Calculations on HfOsSb (space group F-43m) with r2SCAN meta-GGA yield a ρ_calc of 12.93 g/cm^3, an energy above the convex hull of competing phases of 95 meV atom⁻¹, a cohesion energy of 6.10 eV per atom and a DOS at the Fermi level of 1.11 per eV per atom. With r2SCAN meta-GGA, we obtain for a (010) slab of Mn3 N8 Sr8 (space group C2/m) a surface energy γ of 0.69 J/m^2. With r2SCAN meta-GGA, we obtain for Cd1 O4 Pd3 (space group Pm-3n) a V/N of 11.9 Å3/atom. When it is measured, the volume is 11.83 Å³/atom (diffraction). With DFT (PBEsol), we obtain for N8 Si1 Ti7 (space group Fm-3m) a shear modulus of elasticity of 181 GPa and a modulus of elasticity in tension of 450 GPa. With r2SCAN meta-GGA, we obtain for Si4 Y5 (space group P4₁2₁2) (remark: the magnetic order is undecided) a magnetic moment per atom of 0.11 μB per atom. With r2SCAN meta-GGA, we obtain for hexagonal close-packed zinc a V/N of 14.3 Å3/atom. In the lab, Zn (P63/mmc) shows a volume of 15.21 Å³/atom (diffraction). Calculations on a (001) slab of CaFe2O4-type NaTi₂O₄ with r2SCAN meta-GGA yield a surface energy γ of 0.84 J/m^2. Calculations on zinc oxysulfate (space group P2₁/m) with r2SCAN meta-GGA yield a computed minimum direct band gap of 4.17 eV. With DD-RSH-CAM, we obtain for magnesium orthotellurate (space group R-3) a computed electronic band gap from the dielectric-dependent range-separated hybrid DD-RSH-CAM of 7.36 eV. With r²SCAN+rVV10, we obtain for AuGa3(NO2)4(NO3)16 (space group C2) a compression modulus of 18 GPa. Calculations on a (24-1) slab of O4 W1 Zn2 (space group C2/c) with r2SCAN meta-GGA yield a surface energy γ of 0.38 J/m^2. Calculations on F48 Mo7 V1 (space group Immm) with HSE06+D3 yield a ρ_calc of 2.72 g/cm^3 and an energy above the convex hull of competing phases of 55 meV atom⁻¹. With an optimally tuned hybrid with spin-orbit coupling, we obtain for Cu1 K1 O1 (space group I4/mmm) a computed bandgap energy of 3.66 eV. With the study of doping limits (r²SCAN, against HSE06's band edges), we obtain for alpha-strontium aluminate an E_CBM − E_pin for n-type doping of -0.39 eV and a p-type Fermi level limit above E_v of 1.13 eV. With band alignment in G0W0 (on r²SCAN's bands), we obtain for a (100) slab of Ba1 Ge1 S3 (space group P2₁/c) a G₀W₀ ionization energy (IE) of the lowest-energy facet of 6.69 eV and a G0W0 electron affinity of the most stable surface of 2.65 eV. With HSE06, as a correction to r²SCAN, we obtain for a (001) slab of Bi4 O11 Ta2 (space group P-1) (remark: about 1.2 eV less on a face of like energy) a HSE06 electron affinity of 3.41 eV and an IP (HSE06) of 7.51 eV. With HSE06 hybrid DFT, we obtain for MgGa2Se4 (space group I-4) a computed minimum direct band gap of 2.91 eV and a computed band gap with SOC of 2.77 eV. When it is measured, the band gap is 2.96 eV (defect chalcopyrite-like, tetragonal, powder, 300 K, UV-Vis-NIR diffuse reflectance). With r2SCAN meta-GGA, we obtain for a (10-11) slab of Ni1 Rh3 (space group P6₃/mmc) a surface energy γ of 2.42 J/m^2. With r2SCAN meta-GGA, we obtain for La2 O5 Zr1 (space group Pnma) a shear modulus of elasticity of 53 GPa and a modulus of elasticity in tension of 139 GPa. Calculations on 4H-tin(IV) sulfide with r2SCAN meta-GGA yield a compression modulus of 25 GPa. Experiment gives SnS2 (berndtite, P-3m1) a bulk modulus of 29 GPa (single crystal, linear P-V fit to 5 GPa, static compression). Calculations on Ba1 O2 Sn1 (space group C2/c) with r2SCAN meta-GGA yield a magnetic moment per atom of 0.00 μB per atom. Calculations on Ga3 Ni1 Zr2 (space group Cm) with r2SCAN meta-GGA yield a V/N of 16.6 Å3/atom. Calculations on MoAl15Bi8As8 (space group C2) with r²SCAN+rVV10 yield an E_f of -0.17 eV per atom. With r2SCAN meta-GGA, we obtain for Al3 La2 Pd4 (space group Cmce) a compression modulus of 101 GPa. Calculations on In2 N1 Zr6 (space group Fm-3m) with r2SCAN meta-GGA yield an E_f of -0.64 eV per atom. Calculations on Br2 Cl2 Mg1 Na2 (space group Pbam) with G₀W₀@r²SCAN (with r²SCAN's spin-orbit coupling added) yield a computed minimum direct band gap (G0W0+SOC) of 7.14 eV and a computed E_g,dir − E_g (G0W0+SOC) of 0.00 eV. Calculations on Ga1 Ni1 Sn5 Y2 (space group Amm2) with r2SCAN meta-GGA yield a mean E_vac for a set of vacancies of 1.12 eV. Calculations on an interstitial iron atom (Feᵢ) in Bi10 Mo3 O24 (space group C2) with the study of a defect (r²SCAN, against HSE06's band edges) yield a ΔH_f of the defect at E_F = E_VBM + E_g/2 in its most favorable growth limit of 1.17 eV and an energy to form the interstitial from its elemental reservoir at a mid-gap Fermi level of 0.23 eV. With r2SCAN meta-GGA, we obtain for PrGeSi (space group Imma) an E_f of -0.65 eV per atom. Calculations on PbSc2S4 (space group Pnma) with HSE06 hybrid DFT yield a computed minimum direct band gap of 2.59 eV and a computed band gap with SOC of 2.19 eV. With r²SCAN+rVV10, we obtain for trirutile magnesium tantalate an E_f of -3.18 eV per atom. With r²SCAN+rVV10, we obtain for rosiaite-type strontium metaantimonate a V/N of 14.3 Å3/atom. Measurements on it find a volume of 14.35 Å³/atom (294 K, diffraction).